| Crystal | Symmetry | Case | Theory | Remark | Result | experiment |
|---|---|---|---|---|---|---|
| BaWO4 | C2/c | Nb substituting for W, 1 in 4 | LDA | - | net spin magnetic moment per cell 1 μ_B; maximum atom-resolved spin moment 0.218 μ_B | - |
| monoclinic Na₅AuBr₄ | C2/m, monoclinic | - | r²SCAN | - | electron effective mass m* 0.67 m_e | - |
| YbPb3 | Pm-3m | - | GGA-PBEsol | - | N(E) within ~0.2 eV of EF 0.448 states/eV per atom | - |
| tetragonal calcium tungstate (CaWO₄) | I4₁/a, tetragonal | (101) surface, film 9.5 angstroms in thickness | HISS | - | calculated electronic band gap 6.83 eV | - |
| triclinic Ge₃Sb₂Se₃Te₃ | P1, triclinic | neutral vacant Te site (next to 6 Sb), cell size N_atoms = 33 | rVV10 | - | average nearest-neighbor outward relaxation at the defect site -0.261 angstrom; maximum atomic displacement in the host lattice 0.502 angstrom | - |
| orthorhombic Ag₂Cu₇ | Immm, orthorhombic | - | GGA-PBEsol | - | K0 149 GPa | - |
| orthorhombic ZrNb₂Mo₂ | Cmcm, orthorhombic | (001) surface, film 4.7 angstroms in thickness | HSE06 | - | workfunction 4.36 eV | - |
| orthorhombic ZrPdIn₂ | Cmcm, orthorhombic | (110) surface, film 8.1 angstroms in thickness | HSE06 | - | calculated electronic band gap 0.00 eV | - |
| Ba2GeAs2 | P21/c | - | PET-OMAD-S (machine-learned potential) | - | average volume per atom 30.6 Å3/atom | - |
| Cu3Al | P63/mmc | - | optB86b-vdW | - | N(E) within ~0.2 eV of EF 0.308 states/eV per atom | - |
| tetragonal ScNi₂Al₂ | P4/nmm, tetragonal | (100) surface, film 5.7 angstroms in thickness | HSE12s | - | N(E) within ~0.2 eV of EF 0.534 states/eV per atom | - |
| tetragonal Zr₄CoPt | P4/mcc, tetragonal | (101) surface, film 6.2 angstroms in thickness | r²SCAN | - | specific surface energy 1.83 J/m² | - |
| C40 vanadium disilicide | - | (112̄0) surface, film 5.3 angstroms in thickness | HSE06 | doubtful: it includes the strain energy of another functional's geometry | specific surface energy 2.40 J/m² | - |
| Mg2NiGa3 | Cmcm | (010) surface, 8.5 Å film | vdW-DF2 | doubtful | N(E) within ~0.2 eV of EF 0.390 states/eV per atom | - |
| orthorhombic Si₂CN₄ | Aea2, orthorhombic | substitutional Ir on the Si site, with 12.5% iridium | MS-B86bl | - | net spin magnetic moment per cell 1 μ_B; maximum atom-resolved spin moment 0.492 μ_B | - |
| trigonal SrCa₂O₃ | P3̄m1, trigonal | (101̄0) surface, film 9.0 angstroms in thickness | LDA | - | electron affinity (EA) 2.00 eV | - |
| TaSnSe4 | C2/m | sheet, 1 layer | vdW-DF-C09 | - | N(E) within ~0.2 eV of EF 0.443 states/eV per atom | - |
| rhombohedral YSc₅InN₇ | R3m, rhombohedral | neutral vacant Sc site (site 4 of 5), cell size N_atoms = 42 | r2SCANh | doubtful: the run may have ended in a false, metastable or unconverged electronic or spin state | calculated largest energy gap near the Fermi level 1.125 eV; net spin magnetic moment per cell 1 μ_B; maximum atom-resolved spin moment 0.171 μ_B | - |
| monoclinic FrRbK₂Br₂Cl₂ | P2/m, monoclinic | - | r²SCAN | - | mean Cl–neighbor distance (6 nearest neighbors) 3.383 angstrom; mean Br–neighbor distance (6 nearest neighbors) 3.381 angstrom | - |
| orthorhombic Sr₂OTe | Cmcm, orthorhombic | (110) surface, film 8.1 angstroms in thickness | MS-B86bl | - | electron affinity (EA) 1.53 eV | - |
| tetragonal HfTi₂ZrO₈ | I4̄, tetragonal | - | PBEsol+U | - | average volume per atom 10.6 Å3/atom | - |
| ZrSe2 | P63mc | sheet, 1 layer | HSE12 | - | electron affinity (EA) 4.92 eV | ZrSe2 (P-3m1): electron affinity = 5.02 eV ((001) face, photoemission threshold minus known band gap) |
| SrBiAs | Cmcm | neutral Bi vacancy, 30-atom cell, from the pure elements | GGA-PBEsol | doubtful | formation energy E_f 0.76 eV | - |
| orthorhombic Ca₆Pd₅Ag | Cmmm, orthorhombic | - | r²SCAN | - | lattice parameter a 5.004 angstrom; b lattice parameter 15.01 angstrom; c-axis lattice parameter 7.042 angstrom; ρ 5.526 g/cm³; mean nearest-neighbour (NN) spacing 3.026 angstrom; min. internuclear distance 3.010 angstrom | - |